Calculated properties

compound, symmetry, system, lab value, theory, remark, result
AgCd2AlS4, I-4, -, -, DFT-r2SCAN, -, computed band gap 1.8 eV
In3Te2, R-3m, -, -, DFT-r2SCAN, -, "spin polarisation of the current, negative for the minority spin 0.00 %; lowest plasma frequency of any direction 3.38 eV; highest plasma frequency of any direction 3.65 eV; resistivity times mean free path 27.5 10⁻¹⁶ Ω m²; resistivity times mean free path, along the best axis 26.8 10⁻¹⁶ Ω m²; resistivity times mean free path, along the worst axis 28.8 10⁻¹⁶ Ω m²"
AgPd3S4, Pm-3n, -, -, r2SCAN+rVV10, -, formation energy -0.3 eV/atom
Ge3Te4, R-3m, -, -, rev-vdW-DF2, -, formation energy -0.1 eV/atom
Cu2BeSiTe4 (211), I-42m, -, -, DFT-r2SCAN, -, surface energy 0.4 J/m2
double perovskite Gd2ZnTiO6, -, -, -, "r2SCAN, with HSE06's ε∞", -, static dielectric constant 31
Hf3Rh, Cmcm, -, -, DFT-r2SCAN, -, bulk modulus 118 GPa
VWNi6, Pmm2, -, -, DFT-r2SCAN, the magnetic order is undecided, largest atomic moment 0.23 μB; magnetisation 0.00 T; size of the spin polarisation at Fermi level 0.00 %; lead of parallel spins over the best other order -1 meV per magnetic atom
3R-CuAlO2, -, -, -, DFT-HSE06, -, computed least direct gap 3.98 eV
GaAlTe3, Cc, -, -, DFT-HSE06, -, magnetic moment 0.0 μB/atom
columbite-type MgV2O6, Pbcn, -, -, strained cells' stresses (r2SCAN), -, "longitudinal modulus, as AMSET was given it 238 GPa"
Li2FeInO4, I-4m2, -, -, r2SCAN+U, -, shear modulus 69 GPa; Young's modulus 174 GPa
Ca2Pd2Bi, P4/mbm, -, -, "r2SCAN, with independent particles", -, film's extinction coefficient k at 248 nm 1.73; film's refractive index n at 248 nm 1.38
AgHg2InTe4 (001), I-42m, -, -, DFT-r2SCAN, -, surface energy 0.1 J/m2
bilayer perovskite Sr3Rh2O7, -, -, -, DFT-r2SCAN, the magnetic order is undecided, largest atomic moment 0.52 μB; magnetisation 0.15 T; size of the spin polarisation at Fermi level 100 %; lead of parallel spins over the best other order 1 meV per magnetic atom
Li3Ag2, Cmcm, -, -, r2SCAN+rVV10, -, "spin polarisation of the current, negative for the minority spin 0.00 %; root-mean-square Fermi velocity 8.05 10⁵ m/s; lowest plasma frequency of any direction 5.57 eV; resistivity times mean free path 12.4 10⁻¹⁶ Ω m²; resistivity times mean free path, along the best axis 11.3 10⁻¹⁶ Ω m²; resistivity times mean free path, along the worst axis 13.8 10⁻¹⁶ Ω m²"
HfAg, P4/nmm, -, -, "the bands' velocities (r2SCAN, with PBEsol's spin-orbit correction)", -, "plasma energy in r2SCAN, with any correction for spin-orbit coupling 4.34 eV"
NiIn2GeO6 (10-1), P21/c, -, -, r2SCAN+U, -, surface energy 1.4 J/m2
Mg3Al14O24, Cm, -, -, "HSE06, without spin-orbit coupling", -, computed band gap in the photodiode 6.44 eV
ZrNbMo, P4/nmm, -, -, r2SCAN+rVV10, -, formation energy 0.0 eV/atom
Mg2In2SeS4, P-3m1, temperature: 300, -, Boltzmann equation in the hybrid HSE06+D3, -, "mean lattice thermal conductivity at 300 K by the Boltzmann equation in HSE06 7.63 W/(m K); lattice thermal conductivity in its worst direction at 300 K by the Boltzmann equation in HSE06 2.20 W/(m K); ratio of the best direction's lattice thermal conductivity to the worst's at 300 K by the Boltzmann equation in HSE06 4.69; mean width of the phonons, as a share of their frequency, at 300 K by the Boltzmann equation in HSE06 2.01 %; share of the lattice thermal conductivity that is tunnelling between modes at 300 K by the Boltzmann equation in HSE06 2.24 %"
HgSnS3, P21/m, -, -, Boltzmann equation in r2SCAN+rVV10, -, "share of the lattice thermal conductivity that is tunnelling between modes at 300 K by the Boltzmann equation in r2SCAN 9.49 %; mean width of the phonons, as a share of their frequency, in r2SCAN with dispersion forces at 300 K 3.6 %; mean lattice thermal conductivity at 300 K by the Boltzmann equation in r2SCAN 1.54 W/(m K)"
ZnAlSbTe, Pmn21, temperature: 300, -, DFT-r2SCAN, -, lattice thermal conductivity in its best direction at 300 K by the Boltzmann equation in r2SCAN 14.99 W/(m K); mean lattice thermal conductivity with one isotope of each element at 300 K by the Boltzmann equation in r2SCAN 14.73 W/(m K); share of the heat-carrying phonons' scattering that is by four-phonon collisions at 300 K by the Boltzmann equation in r2SCAN 14.1 %; free path beyond which half of the heat is carried at 300 K by the Boltzmann equation in r2SCAN 202.2 nm; lattice thermal conductivity along a at 300 K by the Boltzmann equation in r2SCAN 14.99 W/(m K); lattice thermal conductivity along b at 300 K by the Boltzmann equation in r2SCAN 14.12 W/(m K)
Sc3AlO6, R-3, -, -, DFT-r2SCAN, -, lattice thermal conductivity along a at 300 K by the Boltzmann equation in r2SCAN 18.21 W/(m K); lattice thermal conductivity along b at 300 K by the Boltzmann equation in r2SCAN 18.21 W/(m K); lattice thermal conductivity along c at 300 K by the Boltzmann equation in r2SCAN 16.11 W/(m K); free path beyond which half of the heat is carried at 300 K by the Boltzmann equation in r2SCAN 60.3 nm; mean lattice thermal conductivity with one isotope of each element at 300 K by the Boltzmann equation in r2SCAN 17.52 W/(m K); share of the heat-carrying phonons' scattering that is by four-phonon collisions at 300 K by the Boltzmann equation in r2SCAN 2.2 %
hexagonal Dy(OH)3, P63/m, -, volume = 8.74 Å³/atom (diffraction), r2SCANh, -, volume 8 Å³/atom
Ca2YAu3, Cmcm, -, -, r2SCAN+rVV10, -, magnetic moment 0.0 μB/atom
Lu2Hf2O7 (110), C2/m, -, -, DFT-r2SCAN, -, surface energy 1.4 J/m2
Sn3S2Br2, C2/m, -, -, HSE06 with spin-orbit coupling, -, inversion energy by HSE06 (negative if inverted) 1.86 eV; band gap by HSE06 with spin-orbit coupling 1.34 eV; topological band gap by HSE06 0.00 eV
GdTb(PO4)2, I-4m2, -, -, DFT-r2SCAN, -, free path beyond which half of the heat is carried at 300 K by the Boltzmann equation in r2SCAN 71.9 nm; share of the heat-carrying phonons' scattering that is by four-phonon collisions at 300 K by the Boltzmann equation in r2SCAN 4.9 %
NaMnSi2O6 clinopyroxene, -, -, -, r2SCAN+U, -, magnetic moment 0.4 μB/atom
Ti2MoZn, P4/mmm, -, -, r2SCAN+rVV10, -, formation energy -0.2 eV/atom
chalcopyrite MgGeAs2, -, -, -, DFT-HSE06, -, lattice thermal conductivity along a at 300 K by the Boltzmann equation in HSE06 15.05 W/(m K); lattice thermal conductivity along b at 300 K by the Boltzmann equation in HSE06 15.05 W/(m K); lattice thermal conductivity along c at 300 K by the Boltzmann equation in HSE06 17.16 W/(m K); free path beyond which half of the heat is carried at 300 K by the Boltzmann equation in HSE06 176.2 nm; mean lattice thermal conductivity with one isotope of each element at 300 K by the Boltzmann equation in HSE06 16.13 W/(m K); share of the heat-carrying phonons' scattering that is by four-phonon collisions at 300 K by the Boltzmann equation in HSE06 9.7 %